Computed values

## cubic Cs₃Sb, +2.4% axial strain in the [110] direction
GLLB-SC results
CBM effective mass: 0.45 mₑ

## LiSbTe₂ in P-3m1, No. 164, -2% axial strain in the [0001] direction
DFT-PBEsol results
strain averaged over the two transverse directions: 0.485 %

## ordered Sn₀.₂Si₀.₈C in P3m1, No. 156, (0001) in-plane biaxial strain of +1.6%
PET-OMAD-S (machine-learned potential) results
volume per atom: 11.7 Å3/atom

## wurtzite GaN in P6₃mc, No. 186, ε = +2% along [0001], all other strain components zero
Stillinger-Weber (force field) results
strain energy: 5.250 meV per atom
applied uniaxial stress (σ > 0 for tension): 7.286 GPa

## defect chalcopyrite ZnGa₂S₄, (001) in-plane biaxial strain of +1%
AM05 results
CBM effective mass: 0.23 mₑ

## ordered Sn₀.₆₂₅Ge₀.₃₇₅O in Imm2, No. 44, (001) in-plane biaxial strain of +2.25%
rVV10 results
CBM effective mass: 0.30 mₑ

## Te in C2/m, No. 12, under an applied pressure of 1 GPa
PET-OMat-S (machine-learned potential) results
volume per atom: 32.7 Å3/atom
experiment: Te (P3121) at ambient pressure: volume = 33.94 Å³/atom (diffraction)

## Sc₂Ga₂Al₃N₇ in Cm, No. 8, (001) in-plane biaxial strain of -1.2%
PET-OMAD-S+D3(BJ) (machine-learned potential) results
volume per atom: 9.1 Å3/atom

## Ga₄Al₂P₅As in Pmm2, No. 25
PET-MAD-S 1.6 (machine-learned potential) results
polycrystalline shear modulus in the Voigt-Reuss-Hill approximation: 47.08 GPa
polycrystalline Young's modulus (Hill): 117.1 GPa
νH: 0.244
theoretical Vickers hardness (Hv, empirical model): 7.108 GPa
longitudinal sound speed in the polycrystalline material: 6.083 km/s
transverse acoustic velocity vT in polycrystalline form: 3.541 km/s

## Cs₂PtC₂ in P-3m1, No. 164, +4.5% axial strain in the [0001] direction
PET-OMat-S (machine-learned potential) results
volume per atom: 31.3 Å3/atom
experiment: unstrained Cs2PtC2 (P-3m1): volume = 28.71 Å³/atom (diffraction)

## Pd8SiGe3 in P-6m2
DFT-PBE results
mean density of states in a window of roughly ±0.4 eV centred on EF: 0.479 states/eV per atom

## LaFe₂AsN in Cmcm, No. 63
DFT-PBEsol results
volume per atom: 14.0 Å3/atom

## Nb₂W₂Mo in I4/mmm, No. 139, (001) in-plane biaxial strain of +4.5%
SCAN results
mean density of states in a window of roughly ±0.2 eV centred on EF: 0.602 states/eV per atom
strain energy: 91.14 meV per atom
average in-plane stress (σxx + σyy)/2 (tensile > 0): 18.63 GPa

## Sc2InN3 in C2/m, +4.5% shear strain between [010] and [100]
RPBE results
computed band gap: 0.72 eV

## HfSnSe₄, atomically thin sheet, in-plane strain: +1%, biaxial
HSEsol results
remark: doubtful: the step to a band edge, which was taken from another method's bands, may not hold here
computed band gap: 0.00 eV

## ordered Mg₀.₅Zn₀.₅O in Cm, No. 8
AM05 results
E_f: -2.01 eV per atom